At the r2SCAN+rVV10 level, monoclinic C12H8CuN2O4 [Cc, No. 9] shows a Vzz at the Cu nucleus of -10.2 ×10²¹ V/m², a copper electric field gradient (EFG) asymmetry parameter of 0.12, a Cu NQCC (absolute value) of 54.0 MHz and a highest nuclear quadrupole resonance frequency of copper of 27.1 MHz.
According to r2SCAN+rVV10, orthorhombic C11H10N4O [Aea2, No. 41] has a Vzz at the O nucleus of -14.8 ×10²¹ V/m², an oxygen electric field gradient (EFG) asymmetry parameter of 0.36, an O NQCC (absolute value) of 9.14 MHz and a highest nuclear quadrupole resonance frequency of oxygen of 2.68 MHz.
At the r2SCAN+rVV10 level, monoclinic AgBO2 (silver metaborate) [C2/c, No. 15] shows a Vzz at the O nucleus of -6.80 ×10²¹ V/m², an oxygen electric field gradient (EFG) asymmetry parameter of 0.08, an O NQCC (absolute value) of 4.21 MHz and a highest nuclear quadrupole resonance frequency of oxygen of 1.26 MHz.
At the r²SCAN level, monoclinic HfCuAu4 [C2/m, No. 12] shows a Vzz at the Hf nucleus of 7.06 ×10²¹ V/m², a hafnium electric field gradient (EFG) asymmetry parameter of 0.64, a Hf NQCC (absolute value) of 576 MHz, a highest nuclear quadrupole resonance frequency of hafnium of 118 MHz, a Vzz at the Cu nucleus of -0.93 ×10²¹ V/m² and a copper electric field gradient (EFG) asymmetry parameter of 0.17.
According to r²SCAN, TiO2 [Pnma] has a Vzz at the Ti nucleus of 2.06 ×10²¹ V/m², a titanium electric field gradient (EFG) asymmetry parameter of 0.10, a Ti NQCC (absolute value) of 12.3 MHz and a highest nuclear quadrupole resonance frequency of titanium of 2.63 MHz. Experiment gives TiO2 (I41/amd) a quadrupole coupling of 4.79 MHz (for Ti, for ⁴⁹Ti, at room temperature, by nuclear magnetic resonance, on a powder). Experiment gives TiO2 (P42/mnm) a field gradient asymmetry of 0.19 (for Ti, at room temperature, by nuclear magnetic resonance, on a powder).
According to r²SCAN, tetragonal Ca2MnPd9 [P4/mmm, No. 123] has a Vzz at the Ca nucleus of -0.02 ×10²¹ V/m², a Vzz at the Mn nucleus of -0.53 ×10²¹ V/m², a manganese electric field gradient (EFG) asymmetry parameter of 0.00, a Mn NQCC (absolute value) of 4.24 MHz and a highest nuclear quadrupole resonance frequency of manganese of 1.27 MHz.
According to r²SCAN, tetragonal Ni8In2P [P4/mmm, No. 123] has a Vzz at the In nucleus of -0.81 ×10²¹ V/m², an indium electric field gradient (EFG) asymmetry parameter of 0.00, an In NQCC (absolute value) of 15.2 MHz, a highest nuclear quadrupole resonance frequency of indium of 2.53 MHz, a Vzz at the P nucleus of 1.48 ×10²¹ V/m² and a phosphorus electric field gradient (EFG) asymmetry parameter of 0.00.
According to r2SCAN+U, monoclinic MgFe3O(PO4)3 [P21/m, No. 11] has a Vzz at the Mg nucleus of -1.54 ×10²¹ V/m², a magnesium electric field gradient (EFG) asymmetry parameter of 0.11, a Mg NQCC (absolute value) of 7.42 MHz and a highest nuclear quadrupole resonance frequency of magnesium of 2.22 MHz.
At the r²SCAN level, tetragonal MnGaGe [P4/nmm, No. 129] shows a Vzz at the Mn nucleus of -0.82 ×10²¹ V/m², a manganese electric field gradient (EFG) asymmetry parameter of 0.00, a Mn NQCC (absolute value) of 6.55 MHz, a highest nuclear quadrupole resonance frequency of manganese of 1.96 MHz, a Vzz at the Ga nucleus of -6.27 ×10²¹ V/m² and a gallium electric field gradient (EFG) asymmetry parameter of 0.00.
At the r²SCAN level, palmierite-type Ba3Nb2O8 [R-3m, No. 166] shows a Vzz at the Nb nucleus of -0.59 ×10²¹ V/m², a niobium electric field gradient (EFG) asymmetry parameter of 0.00, a Nb NQCC (absolute value) of 4.59 MHz and a highest nuclear quadrupole resonance frequency of niobium of 0.765 MHz.
At the r2SCAN+rVV10 level, skippenite (Bi2TeSe2) [R-3m, No. 166] shows a Vzz at the Bi nucleus of 2.31 ×10²¹ V/m², a bismuth electric field gradient (EFG) asymmetry parameter of 0.00, a Bi NQCC (absolute value) of 23.5 MHz, a highest nuclear quadrupole resonance frequency of bismuth of 3.92 MHz, a Vzz at the Te nucleus of 16.2 ×10²¹ V/m² and a tellurium electric field gradient (EFG) asymmetry parameter of 0.00.
According to r²SCAN, trigonal CaInGaF6 [P312, No. 149] has a Vzz at the Ca nucleus of 3.26 ×10²¹ V/m², a calcium electric field gradient (EFG) asymmetry parameter of 0.00, a Ca NQCC (absolute value) of 3.21 MHz, a highest nuclear quadrupole resonance frequency of calcium of 0.689 MHz, a Vzz at the In nucleus of -1.28 ×10²¹ V/m² and an indium electric field gradient (EFG) asymmetry parameter of 0.00.
According to r²SCAN, Ta2V3Pt [P63/mmc] has a Vzz at the Ta nucleus of -3.04 ×10²¹ V/m², a tantalum electric field gradient (EFG) asymmetry parameter of 0.00, a Ta NQCC (absolute value) of 233 MHz, a highest nuclear quadrupole resonance frequency of tantalum of 49.9 MHz, a Vzz at the V nucleus of -2.39 ×10²¹ V/m² and a vanadium electric field gradient (EFG) asymmetry parameter of 0.16.
At the r²SCAN level, SrSO4 [P6422] shows a Vzz at the Sr nucleus of -5.30 ×10²¹ V/m², a strontium electric field gradient (EFG) asymmetry parameter of 0.78, a Sr NQCC (absolute value) of 39.1 MHz, a highest nuclear quadrupole resonance frequency of strontium of 6.18 MHz, a Vzz at the S nucleus of -0.119 ×10²¹ V/m² and a sulfur electric field gradient (EFG) asymmetry parameter of 0.16. When SrSO4 (Pnma) is measured, the field gradient asymmetry is 0.7 (for Sr, by solid-state NMR, on a powder), the quadrupole coupling is 28.3 MHz (for Sr, for ⁸⁷Sr, by solid-state NMR, on a powder) and the field gradient asymmetry is 0.84 (for S, give or take 0.1, by solid-state NMR).
According to r²SCAN, ErRhIn [P-62m] has a Vzz at the In nucleus of -2.76 ×10²¹ V/m², an indium electric field gradient (EFG) asymmetry parameter of 0.07, an In NQCC (absolute value) of 51.6 MHz and a highest nuclear quadrupole resonance frequency of indium of 8.59 MHz.
According to r2SCAN+rVV10, monoclinic NbWS4 [Pm, No. 6] has a Vzz at the Nb nucleus of -5.76 ×10²¹ V/m², a niobium electric field gradient (EFG) asymmetry parameter of 0.01, a Nb NQCC (absolute value) of 44.5 MHz, a highest nuclear quadrupole resonance frequency of niobium of 7.42 MHz, a Vzz at the W nucleus of -16.5 ×10²¹ V/m² and a tungsten electric field gradient (EFG) asymmetry parameter of 0.07.
At the r²SCAN level, orthorhombic La2Ag3Al5 [Ibam, No. 72] shows a Vzz at the La nucleus of 5.98 ×10²¹ V/m², a lanthanum electric field gradient (EFG) asymmetry parameter of 0.05, a La NQCC (absolute value) of 29.8 MHz and a highest nuclear quadrupole resonance frequency of lanthanum of 6.39 MHz.
According to r2SCAN+rVV10, wurtzite aluminum antimonide has a Vzz at the Al nucleus of 0.089 ×10²¹ V/m², an aluminum electric field gradient (EFG) asymmetry parameter of 0.00, an Al NQCC (absolute value) of 0.317 MHz, a highest nuclear quadrupole resonance frequency of aluminum of 0.095 MHz, a Vzz at the Sb nucleus of 1.47 ×10²¹ V/m² and an antimony electric field gradient (EFG) asymmetry parameter of 0.00.
According to r²SCAN, NiPt3 [I4/mmm] has a Vzz at the Ni nucleus of -1.62 ×10²¹ V/m², a nickel electric field gradient (EFG) asymmetry parameter of 0.00, a Ni NQCC (absolute value) of 6.34 MHz and a highest nuclear quadrupole resonance frequency of nickel of 3.17 MHz.
According to r2SCAN+U, rhombohedral K2AgPu3O12 [R-3m, No. 166] has a Vzz at the K nucleus of 0.31 ×10²¹ V/m², a potassium electric field gradient (EFG) asymmetry parameter of 0.00, a K NQCC (absolute value) of 0.458 MHz, a highest nuclear quadrupole resonance frequency of potassium of 0.229 MHz, a Vzz at the Ag nucleus of 0.188 ×10²¹ V/m² and a silver electric field gradient (EFG) asymmetry parameter of 0.04.
According to r²SCAN, hexagonal Ba4SrAl5Ge [P-6m2, No. 187] has a Vzz at the Sr nucleus of -3.12 ×10²¹ V/m², a strontium electric field gradient (EFG) asymmetry parameter of 0.00, a Sr NQCC (absolute value) of 23.0 MHz, a highest nuclear quadrupole resonance frequency of strontium of 3.83 MHz, a Vzz at the Ge nucleus of -1.75 ×10²¹ V/m² and a germanium electric field gradient (EFG) asymmetry parameter of 0.00.
According to r²SCAN, tetragonal Zr2VPdN [P4/mmm, No. 123] has a Vzz at the Zr nucleus of -12.6 ×10²¹ V/m², a zirconium electric field gradient (EFG) asymmetry parameter of 0.25, a Zr NQCC (absolute value) of 53.4 MHz, a highest nuclear quadrupole resonance frequency of zirconium of 15.8 MHz, a Vzz at the V nucleus of -11.1 ×10²¹ V/m² and a vanadium electric field gradient (EFG) asymmetry parameter of 0.00.
According to r2SCAN+rVV10, Ag2ZnSiTe4 [I-4] has a Vzz at the Zn nucleus of -0.30 ×10²¹ V/m², a zinc electric field gradient (EFG) asymmetry parameter of 0.00, a Zn NQCC (absolute value) of 0.879 MHz, a highest nuclear quadrupole resonance frequency of zinc of 0.264 MHz, a Vzz at the Si nucleus of 0.05 ×10²¹ V/m² and a silicon electric field gradient (EFG) asymmetry parameter of 0.00.
At the r2SCAN+rVV10 level, orthorhombic Cs2Pd3ThS6 [Fmmm, No. 69] shows a Vzz at the Th nucleus of -8.63 ×10²¹ V/m², a thorium electric field gradient (EFG) asymmetry parameter of 0.28, a Th NQCC (absolute value) of 649 MHz and a highest nuclear quadrupole resonance frequency of thorium of 192 MHz.